r²SCAN run on AlCuCoIr [F-43m, cubic] finished: heat of formation = -0.28 eV per atom
GGA-PBEsol run on WUC2 [Pnma, orthorhombic] finished: heat of formation = -0.35 eV per atom
GGA-PBEsol run on Li3Lu3Se5S [Cm] finished: heat of formation = -1.70 eV per atom
r²SCAN run on K2TeI2Br2 [Fmmm, orthorhombic] finished: heat of formation = -1.27 eV per atom
MACE-MPA-0 (machine-learned potential) run on Co2Sc7Se2 [Imm2, orthorhombic] finished: heat of formation = -0.77 eV per atom
HSE06 run on pyrite-type RuS2 [Pa-3] (remark: doubtful: it includes the strain energy of another functional's geometry) finished: heat of formation = -0.80 eV per atom; vs experiment: formation enthalpy = -0.711 eV/atom (298 K)
MS-B86bl run on AlNiScN [P4/nmm, tetragonal] (remark: doubtful: it includes the strain energy of another functional's geometry) finished: heat of formation = -0.90 eV per atom
HSE06 run on rhombohedral perovskite CoLaO3 (remark: doubtful: it includes the strain energy of another functional's geometry) finished: heat of formation = -2.52 eV per atom; vs experiment: formation enthalpy = -1232 kJ/mol (powder, 298.15 K, acid solution calorimetry)
SevenNet-l3i5 (machine-learned potential) run on Cu2Pb3SrO4F4 [Amm2, orthorhombic] finished: heat of formation = -1.75 eV per atom
LDA run on CdCuCsS2 [Cmme, orthorhombic] finished: heat of formation = -0.79 eV per atom
r²SCAN run on HgAgCuSiS4 [Pc, monoclinic] finished: heat of formation = -0.46 eV per atom
MACE-MPA-0 (machine-learned potential) run on Zn3LaSi [I4mm, tetragonal] finished: heat of formation = -0.46 eV per atom
r²SCAN run on rutile TiO2 finished: heat of formation = -3.36 eV per atom; vs experiment: formation enthalpy = -945 kJ/mol (rutile, 298 K)
LDA run on NiPdSb4 [P2_1/c, monoclinic] (remark: doubtful: it includes the strain energy of another functional's geometry) finished: heat of formation = -0.21 eV per atom
r²SCAN run on GaAuHf4N2 [P-6m2, hexagonal] finished: heat of formation = -1.20 eV per atom
PET-MAD-S 1.6 (machine-learned potential) run on KCd2Zn2As3 [R-3m] finished: heat of formation = -0.37 eV per atom
GGA-PBEsol run on In8CuAgNi2 [P422, tetragonal] finished: heat of formation = -0.09 eV per atom
LAK run on Sb2H8IBr [P4mm] (remark: doubtful: it includes the strain energy of another functional's geometry) finished: heat of formation = 0.05 eV per atom
r2SCAN+rVV10 run on TaHf2Si2 [P4/mbm, tetragonal] finished: heat of formation = -0.86 eV per atom
MACE-MPA-0 (machine-learned potential) run on Cu6Ni3CoPt2 [Cm, monoclinic] finished: heat of formation = -0.01 eV per atom
HSE06 run on AlKSeS [C2, monoclinic] finished: heat of formation = -1.35 eV per atom
PET-OMAD-S (machine-learned potential) run on La6SbAs5 [C2/m, monoclinic] finished: heat of formation = -1.33 eV per atom
HSE06 run on ZnCd2S3 [Pmn2_1, orthorhombic] finished: heat of formation = -0.83 eV per atom
HSE06 run on Ga2Al3Sb4P [Cm] finished: heat of formation = -0.30 eV per atom
SCAN run on Cd3SnSe4 [I-42m, tetragonal] (remark: doubtful: it includes the strain energy of another functional's geometry) finished: heat of formation = -0.52 eV per atom
PET-OMAD-S (machine-learned potential) run on CdMg2N2 [I4/mmm, tetragonal] finished: heat of formation = -0.39 eV per atom
r²SCAN run on GaNiIrMg [F-43m, cubic] finished: heat of formation = -0.41 eV per atom
HSE06 run on CaMg4Au2 [P42/mnm] (remark: doubtful: it includes the strain energy of another functional's geometry) finished: heat of formation = -0.49 eV per atom
r2SCAN+rVV10 run on Mo2S3Te [Pmc21] finished: heat of formation = -0.86 eV per atom
MACE-MPA-0 (machine-learned potential) run on AlMn2Cr [P4/mmm, tetragonal] finished: heat of formation = -0.22 eV per atom
rSCAN run on AlGa2AsTe3 [Cm, monoclinic] (remark: doubtful: it includes the strain energy of another functional's geometry) finished: heat of formation = -0.46 eV per atom
r²SCAN run on Co2La2Mg [P4/mbm, tetragonal] finished: heat of formation = 0.12 eV per atom